Computed values

* trigonal Al₂Ga₃InN₆ (space group P3m1, No. 156), point defect Cd(Al) (site 2 of 2), 1 in 6: DFT (PBEsol) ΔE_sub 5.11 eV
* hexagonal GaP: DFT (PBEsol) calculated E_g (direct) 1.296 eV; vs observed: GaP (wurtzite, P63mc): band gap = 2.13 eV (nanostructure, 4 K)
* monoclinic MoW₃S₇Te (space group Cm, No. 8): r²SCAN+D3(BJ) E_f -0.87 eV atom⁻¹
* monoclinic In₅AlP₃As₃ (space group Cm, No. 8): DFT (r2SCAN) harmonic average of the effective mass of holes over crystal directions 0.144 m_0, formation energy referenced to the Cm phases of In₂PAs and Al₂PAs 16.71 meV per atom
* rhombohedral PbSiCS (space group R3m, No. 160), two-dimensional structure, 2 layers: PET-MAD-S 1.6+D3(BJ) (machine-learned potential) cleaving energy 0.29 J m-2
* orthorhombic AlGaInAs₃ (space group Imm2, No. 44): DFT (r2SCAN) CBM effective mass 0.07 m_0
* CsCl, film, in (001) orientation,, about 11 Å thick, with Ag for the outermost Cs: hybrid DFT (HSE06) ionisation energy 7.81 eV
* hexagonal W₃CsO₉ (space group P6/mmm, No. 191), neutral point defect v(W), 26-atom cell, from the pure elements: DFT (PBEsol) formation energy 15.91 eV
* ZrVTe3S5 (space group P1): DFT (PBE) (remark: doubtful: this method may have relaxed the cell to another structure than the given one) E_f -0.63 eV atom⁻¹
* LaSiGeTaO8 (space group I-4m2): DFT (PBE) volume per atom 12.7 Å^3/atom
* α-quartz SiO2 (space group P3221), (0001) surface, 5.5 Å film: DFT (PBE) (remark: doubtful: it includes the strain energy of another functional's geometry) specific surface energy 2.27 J m-2; vs observed: SiO2 (quartz, P3121): mean surface energy = 0.78 J/m² (powder)
* t-HfO₂: HSE06@PBE calculated E_g (direct) 6.530 eV; vs observed: HfO2 (monoclinic, P21/c): smallest direct gap = 5.61 eV (powder, 300 K, diffuse reflectance)
* tetragonal AgO₄I (space group I4̄2m, No. 121), point defect Te(I), under -1% of biaxial strain in the (001) plane (on the ordered crystal's own axes), 25% Te: DFT (r2SCAN) (remark: doubtful) total spin moment m_s of the cell 1 μ_B, highest spin moment of any atom 0.198 μ_B
* cubic ordered AlAs₀.₇₅P₀.₂₅ (space group P4̄3m, No. 215), neutral point defect Asᵢ, 64-atom cell: DFT (PBEsol) total spin moment m_s of the cell 1 μ_B, highest spin moment of any atom 0.268 μ_B
* nevskite (BiSe) (space group P3̄m1, No. 164), point defect Pb(Bi) (site 3 of 3), 16.7% Pb: PBE+D3(BJ) cell length a 4.158 Å, unit-cell parameter c 23.13 Å, average bond length at the dopant site (6 nearest neighbors) 3.074 Å, relative variation of the volume per atom -0.852 %
* bcc Mo(001) slab, 7.8 Å film: DFT (PBE) average DOS within approximately ±0.2 eV of the Fermi level 1.365 states/eV per atom
* monoclinic Zn₂Cd₂S₃Se (space group Pm, No. 6), point defect In(Cd) (next to 2 S and 2 Se), 25% In: DFT (PBE) calculated largest energy gap near the Fermi level 0.703 eV, calculated ε(lowest unoccupied) − ε(highest occupied) 0.000 eV
* NbMoAs4 (space group C2/m): PET-OMat-S (machine-learned potential) volume per atom 16.7 Å^3/atom
* cubic In₄HgZnS₈ (space group F4̄3m, No. 216): PBE+D3(BJ) volume per atom 22.6 Å^3/atom
* cubic AlGaCu(110) slab (space group F4̄3m, No. 216), 8.1 Å film: PBE+D4 vacuum work function 4.61 eV
* FeCoB2 (space group Pmn21), neutral B vacancy (site 1 of 2), 32-atom cell, from the pure elements: PET-OMat-S (machine-learned potential) formation energy 1.15 eV
* tetragonal Ti₅SiN₈ (space group I4̄, No. 82), neutral point defect v(Ti) (site 1 of 2), 28-atom cell: DFT (r2SCAN) mean outward NN displacement Δr around the defect 0.100 Å, largest displacement of a host atom 0.148 Å
* hexagonal Al₄B₄N₄As₃P (space group P6̄m2, No. 187): PBE+D3(BJ) formation energy referenced to the P6̄m2 phases of AlBNAs and AlBNP -3.895 meV per atom
* orthorhombic ordered Si₀.₅Ge₀.₅(010) slab (space group Pmm2, No. 25), 21.8 Å film, hydrogen-capped: rVV10 ionisation energy 4.58 eV
* GeSb2Se4 (space group R3m), sheet, 1 layer: rev-vdW-DF2 E_f -0.20 eV atom⁻¹
* orthorhombic LaP₃O₉ (space group C222₁, No. 20), point defect N(O) (site 4 of 5), 1 in 18: PBEsol+D3 calculated largest energy gap near the Fermi level 3.746 eV, calculated ε(lowest unoccupied) − ε(highest occupied) 0.619 eV
* monoclinic Mo₂WNb₂ (space group C2/m, No. 12): revPBE average DOS within approximately ±0.2 eV of the Fermi level 0.527 states/eV per atom
* orthorhombic PbSiO₄(100) slab (space group Pmn2₁, No. 31), 9.0 Å film: DFT (LDA) average distance from each atom to its closest neighbor 1.814 Å, film thickness measured between the outermost atomic centers 9.417 Å, shortest interatomic distance d_min 1.627 Å
* anticotunnite Na₂S(001) slab, 12.5 Å film: DFT (PBEsol) average distance from each atom to its closest neighbor 2.714 Å, film thickness measured between the outermost atomic centers 10.83 Å, shortest interatomic distance d_min 2.643 Å
* tetragonal Pd₄S(100) slab (space group P4̄2₁c, No. 114), 10.4 Å film: DFT (PBE) specific surface energy 1.25 J m-2
* trigonal ordered HgSe₀.₅Te₀.₅(112̄0) slab (space group P3m1, No. 156), 8.8 Å film: DFT (LDA) conduction band minimum below the vacuum level 4.61 eV
* tetragonal Al₂Ti(001) slab (space group I4₁/amd, No. 141), 6.1 Å film: DFT (PBE) vacuum work function 4.22 eV